Calculated properties

Within G0W0 with spin-orbit coupling, In3GaP4 (P-43m) is found to have a calculated band gap E$_g$ of 1.65 eV. Experimentally, In0.75Ga0.25P (P63mc) has a band gap of 1.6 eV (nanostructure, 10 K, photoluminescence assigned to band-to-band emission).
Within r2SCAN+U with the gap of HSE06, with independent particles, Ni$_4$MgO$_8$ (R$\bar{3}$m, no. 166) is found to have an Im(ñ) of the film at 193 nm of 1.26 and an optical constant n of the film at a wavelength of 193 nm of 1.26.
Mg2HgCdS4 (I-42m) (temperature: 300) was studied in HSE06, where its largest principal value of the lattice thermal conductivity tensor at 300 K (HSE06, phonon BTE) equals 5.88 W/m·K, its average isotopically pure lattice thermal conductivity at 300 K (BTE, HSE06) equals 4.98 W/m·K, its fraction of the scattering of heat-carrying phonons arising from four-phonon (4ph) processes in an HSE06 Boltzmann transport calculation at 300 K equals 21.1 %, its phonon mean free path at 50% cumulative lattice thermal conductivity at 300 K (BTE, HSE06) equals 26.0 nm, its phonon thermal conductivity along a at 300 K from the BTE with HSE06 force constants equals 5.88 W/m·K and its κ$_{lat}$ along the b axis at 300 K from the phonon Boltzmann equation in HSE06 equals 5.88 W/m·K.
Within r2SCAN+U, Mo$_2$Ca$_3$O$_7$ (Cc, no. 9) is found to have a ΔE$_f$ of -2.74 eV per atom.
Within r2SCAN, harmonic, Bi$_2$WO$_6$ (bismuth tungstate) (Aea2, no. 41) is found to have a lowest Γ-point optical phonon frequency (r2SCAN, negative if imaginary) of -32 cm^-1, a r2SCAN frequency of the highest-lying Γ phonon before the LO-TO correction of 989 cm^-1, a r2SCAN frequency of the softest cell-doubling mode (imaginary shown as negative) of -36 cm^-1, a frequency of the most unstable phonon mode from r2SCAN (negative, or 0 if all modes are stable) of -36 cm^-1 and a highest phonon frequency calculated with r2SCAN of 989 cm^-1. In the lab, Bi2WO6 (orthorhombic Aurivillius, Pca21) shows a highest zone-centre phonon of 816 cm⁻¹ (powder, 300 K, Raman).
Within r2SCAN0, baddeleyite-type scandium oxyfluoride is found to have an atomic volume of 11.3 Å3/atom. Measurements on it find a volume of 11.46 Å³/atom (diffraction).
Within HSE06, Sr3AlAs3 (Cmce) is found to have a largest principal value of the lattice thermal conductivity tensor at 300 K (HSE06, phonon BTE) of 1.87 W/m·K.
Within DD-RSH-CAM with spin-orbit coupling, wurtzite gallium arsenide (P6$_3$mc, no. 186) is found to have a calculated smallest vertical gap relative to the band gap E$_g$, both from DD-RSH-CAM of 0.00 eV.
V$_2$CuLiO$_6$ (R3, no. 146) (temperature: 300) was studied in r2SCAN+U, where its r2SCAN+U Boltzmann-transport lattice thermal conductivity κ$_l$ along the highest-κ direction at 300 K equals 4.02 W/m·K, its directionally averaged isotopically pure lattice thermal conductivity κ$_{lat}$ at 300 K from the Boltzmann transport equation with r²SCAN+U equals 3.47 W/m·K, its four-phonon scattering fraction for heat-carrying modes at 300 K from the Boltzmann transport equation with r2SCAN+U equals 14.0 %, its mean free path at which the normalized cumulative κ$_{ph}$ reaches 0.5 at 300 K in r²SCAN+U BTE calculations equals 21.0 nm, its BTE-calculated LTC along the a axis at 300 K using r2SCAN+U equals 4.02 W/m·K and its κ$_{lat}$,b (300 K, BTE, r²SCAN+U) equals 4.02 W/m·K.
Within r2SCAN, Ga$_3$RuY (Pm$\bar{3}$m, no. 221) is found to have a highest zone-centre vibrational wavenumber excluding the longitudinal-optical (LO) shift of 251 cm^-1, a minimum optical vibrational frequency of 71 cm^-1 and a vibrational frequency of yttrium moving in phase with its own copies of 157.7 cm^-1.
Within an optimally tuned hybrid with spin-orbit coupling, La$_2$SeS$_2$ (P$\bar{3}$m1, no. 164) is found to have a calculated band gap E$_g$ of 3.44 eV.
Within r2SCAN, NbTiB$_2$ (Amm2, no. 38) is found to have a ΔE$_f$ of -0.89 eV per atom.
Within r2SCAN+rVV10, SnGe$_2$O$_6$ (C2/c, no. 15) is found to have a modulus of rigidity of 50 GPa and a Young's modulus (Y) of 120 GPa.
Within r2SCAN, a BiNb$_5$(001) slab (P4$_2$/mmc, no. 131) is found to have a surface energy σ of 1.67 J/m^2.
In$_{12}$SrO$_{19}$ (P6$_3$/mmc, no. 194) was studied in the Bethe-Salpeter equation (on r2SCAN's bands), where its BSE binding energy of the lowest singlet exciton equals 0.171 eV and its energy difference ΔE between the first non-dark singlet state and the lowest singlet state equals 99 meV.
The (0001) surface of Ho3CrO6 (R-3) was studied in r2SCAN, where its surface energy σ equals 1.52 J/m^2.